Compound	Space group	Case	Functional	Result	observed
CaZn2P2	P-3m1	on the r2SCAN structure	HSE06 with spin-orbit coupling	calculated E_gap 1.50 eV	-
zinc-blende gallium(III) antimonide	-	-	DFT-HSE06	atomic volume 28.9 A^3/atom	-
alpha-dicobalt silicide	-	-	DFT-HSE06	spin moment per Co atom 1.62 μ_B	-
RhGa3	P4_2/mnm	-	DFT-r2SCAN	formation enthalpy -0.43 eV atom⁻¹	formation enthalpy = -179.6 kJ/mol (powder, high-temperature direct synthesis calorimetry)